First-principles data

Formula, Symmetry, Case, experimental value, Functional, Result
rhombohedral intermetallic La3Ir2, "R-3, rhombohedral", -, -, WC, calculated band gap 0.0 eV
trigonal barium zirconium hafnium oxide (Ba3ZrHf2O9), "P-3m1, trigonal", -, -, DFT-PBEsol, volume 14 Å³ per atom
rhombohedral lanthanum yttrium oxide (LaYO3), "R-3c, rhombohedral", -, -, DFT-PBEsol, lowest optical phonon at the zone centre (negative if imaginary) -131.9 cm⁻¹; mean electronic relative permittivity 4.651; long-wavelength refractive index (mean over directions) 2.157; birefringence (extraordinary less ordinary index) -0.141
NiAs-type AlAs, "P63/mmc, hexagonal", -, AlAs (F-43m): volume 22.67 Å³/atom (diffraction), DFT-PBEsol, volume 18 Å³ per atom
cubic palladium telluride (Pd3Te), "Fm-3m, cubic", -, -, PW91, volume 17 Å³ per atom
InSbSe3, R3m, +0.75% biaxial strain in the (0001) plane, -, mBJ, mean electron effective mass 0.22 electron masses
MoAs, P63/mmc, -, -, DFT-PBE, density 8.658 g/cm³; mean distance to the nearest neighbour 2.561 Å; lattice constant a 3.355 Å; lattice constant c 13.45 Å; mean distance from the As site to its 6 nearest neighbours 2.565 Å
orthorhombic mercury cadmium telluride (Hg2CdTe3), "Imm2, orthorhombic", -, -, DFT-PBE, density 6.754 g/cm³; mean distance to the nearest neighbour 2.874 Å; lattice constant a 4.712 Å; lattice constant b 14.11 Å; lattice constant c 6.631 Å; mean distance from the Cd site to its 4 nearest neighbours 2.870 Å
Ni2GeSi, P21, -0.5% biaxial strain in the (001) plane, -, DFT-PBEsol, volume 12 Å³ per atom
tetragonal cobalt zirconium silicide (Co2ZrSi2), "I4/mmm, tetragonal", -1.5% uniaxial strain along [110], -, DFT-PBEsol, lattice constant a 3.680 Å; lattice constant c 9.631 Å; density 6.755 g/cm³; mean distance to the nearest neighbour 2.340 Å; shortest distance from Co to its first shell of neighbours 2.216 Å; longest distance from Co to its first shell of neighbours 2.216 Å
ThCr2Si2-type KNi2Se2, I4/mmm, at 3 GPa, KNi2Se2 (I4/mmm) at ambient pressure: volume 20.49 Å³/atom (diffraction), DFT-r2SCAN, volume 19 Å³ per atom
tetragonal intermetallic Al2Rh, "P4/mmm, tetragonal", -, -, DFT-r2SCAN, density of states within about 0.2 eV of the Fermi level 0.378 states/eV per atom; mean Fermi velocity 7.674 10⁵ m/s
orthorhombic barium titanium lead oxide (Ba2TiPbO6), "Amm2, orthorhombic", -, -, DFT-PBEsol, elastic Debye temperature 409.8 K
monoclinic vanadium lead oxide (V6PbO15), "Cm, monoclinic", -, -, DFT-r2SCAN, net magnetic moment 0.1 μB per atom
rhombohedral Al2SeS, "R3m, rhombohedral", -, -, PET-MAD-S 1.6+D3(BJ) (machine-learned potential), elastic constant C44 11.28 GPa; Poisson's ratio (Hill average) 0.258
defect chalcopyrite CdGa2Se4, -, -, "electron mass 0.14 m_e (single crystal, 13 K, analysis of measured exciton spectra)", PBEsol+D3, mean electron effective mass 0.13 electron masses